{"compound": "TiRuNiAl", "space_group": "P4mm", "system": "(110) surface, 10.7 Å film", "method": "r2SCAN", "work function [eV]": 4.6}
{"compound": "monoclinic ordered W₀.₅Mo₀.₅SSe", "space_group": "No. 6", "system": "2D sheet, 1-layer slab", "method": "r2SCAN+D3(BJ)", "hole mass (harmonic mean over directions) [m_e]": 0.489}
{"compound": "triclinic MnS₂", "space_group": "No. 2", "method": "PBE+D3(BJ)", "lattice constant a [Å]": 6.035, "lattice constant b [Å]": 6.069, "lattice constant c [Å]": 6.144, "density [g/cm³]": 4.237, "mean distance to the nearest neighbour [Å]": 2.212, "mean spacing of the layers [Å]": 5.759, "experimental value": "MnS2 (Pa-3): density = 3.463 g/cm³ (specific gravity relative to water)"}
{"compound": "tetragonal FeMnNiPd", "space_group": "No. 99", "system": "(110)-oriented surface, 5.7 Å thick", "method": "PBEsol", "work function [eV]": 4.6}
{"compound": "SrTiGeO5", "space_group": "P21/c", "system": "V substituting for Ge, 1 in 4", "method": "revPBE", "net spin moment of the cell [μB]": 1, "largest spin moment on one atom [μB]": 0.581}
{"compound": "orthorhombic AlSiY", "space_group": "No. 63", "system": "(110)-oriented surface, 14.8 Å thick", "method": "PBE", "density of states within about 0.2 eV of the Fermi level [states/eV per atom]": 0.453}
{"compound": "tetragonal CeGeNi₂Si", "space_group": "No. 107", "method": "SevenNet-l3i5 (machine-learned potential)", "lowest optical phonon at the zone centre (negative if imaginary) [cm⁻¹]": 62.07}
{"compound": "orthorhombic MoS₄Ta", "space_group": "No. 59", "system": "As atom occupying a S lattice site (next to 1 Mo and 2 Ta), substituted fraction x = 1/16", "method": "PBE+D3(BJ)", "substitution energy [eV]": 2.4}
{"compound": "rhombohedral ordered Zn₀.₅Cd₀.₅CO₃", "space_group": "No. 148", "method": "GW (G0W0@PBE)", "theoretical band gap [eV]": 5.5}
{"compound": "hexagonal Laves phase Fe₂Ta", "system": "Sn atom occupying a Ta lattice site, substituted fraction x = 1/12", "method": "PBE", "lattice constant a [Å]": 4.801, "lattice constant c [Å]": 7.853, "mean distance from the doped site to its 16 nearest neighbours [Å]": 2.868, "change in volume per atom [%]": 0.753}
{"compound": "orthorhombic CLi", "space_group": "No. 71", "system": "(010)-oriented surface, 4.8 Å thick", "method": "r2SCAN", "theoretical smallest direct gap [eV]": 3.951}
{"compound": "monoclinic ordered Ba₀.₅Sr₀.₅Pd₂As₂", "space_group": "No. 12", "system": "neutral vacant As site (site 2 of 2), 30-atom supercell", "method": "PBE", "density of states within about 0.4 eV of the Fermi level [states/eV per atom]": 0.475}
{"compound": "monoclinic ordered AlP₀.₇₅As₀.₂₅", "space_group": "No. 8", "system": "(010)-oriented surface, 3.9 Å thick", "method": "PW91", "electron affinity [eV]": 3.6}
{"compound": "Ag", "space_group": "Fm-3m", "system": "(111) surface, 9.6 Å film", "method": "PBE", "surface energy [J/m2]": 0.7, "experimental value": "Ag (Fm-3m): mean surface energy = 1.12 J/m² (polycrystal)"}
{"compound": "triclinic Hf₂O₁₂Si₃Zr", "space_group": "No. 1", "method": "revPBE", "remark": "doubtful: it includes the strain energy of another functional's geometry", "energy of mixing from HfSiO4 and ZrSiO4 in the P2 structure [meV/atom]": -0.672}
{"compound": "rhombohedral ordered In₀.₅Ga₀.₅S₀.₅Se₀.₅", "space_group": "No. 160", "method": "LDA", "hole mass (harmonic mean over directions) [m_e]": 0.199, "shear modulus (Hill average) [GPa]": 19.82, "Young's modulus (Hill average) [GPa]": 49.59, "elastic constant C11 [GPa]": 92.57, "elastic constant C12 [GPa]": 28.11}
{"compound": "MgAl4", "space_group": "P-1", "system": "(010) surface, 18.8 Å film", "method": "PBEsol", "mean distance to the nearest neighbour [Å]": 2.802, "distance between the film's outermost nuclei [Å]": 17.76, "shortest distance between two atoms [Å]": 2.696}
{"compound": "orthorhombic CoMnNiPd", "space_group": "No. 25", "system": "(110)-oriented surface, 8.5 Å thick", "method": "r2SCAN", "work function [eV]": 4.6}
{"compound": "rhombohedral ordered AlTe₀.₅Se₀.₅", "space_group": "No. 160", "system": "2D sheet, thickness of 3 layers", "method": "PBE+D3(BJ)", "remark": "doubtful", "ionization energy [eV]": 5.0}
{"compound": "cubic CsNbO₃", "method": "PBEsol", "volume [Å³/atom]": 14, "experimental value": "CsNbO3 (P21/c): volume = 18.67 Å³/atom (diffraction)"}
{"compound": "zinc-blende AlAs", "space_group": "F-43m", "system": "(110) surface, 16.1 Å film", "method": "HSE06", "theoretical smallest direct gap [eV]": 2.275, "experimental value": "bulk AlAs (F-43m): smallest direct gap = 3.13 eV"}
{"compound": "tetragonal ordered Mo₀.₂₅W₀.₇₅Se₃", "space_group": "No. 75", "method": "PBE+D3(BJ)", "density [g/cm³]": 5.969, "mean distance to the nearest neighbour [Å]": 2.353, "lattice constant a [Å]": 6.196, "lattice constant c [Å]": 11.56, "mean distance from W to its 5 nearest neighbours [Å]": 2.417, "mean distance from Mo to its 5 nearest neighbours [Å]": 2.420}
{"compound": "monoclinic ordered Sn₀.₂₅Ge₀.₅Si₀.₂₅O₂", "space_group": "No. 3", "system": "neutral vacant O site (next to 1 Ge, 1 Si and 1 Sn), 24-atom supercell, elemental reference states", "method": "PBE+D3", "remark": "doubtful: it includes the strain energy of another functional's geometry", "defect formation energy [eV]": 3.5}
{"compound": "monoclinic Al₆As₃PSb₂", "space_group": "No. 8", "method": "PBEsol", "energy of formation [eV/atom]": -0.3}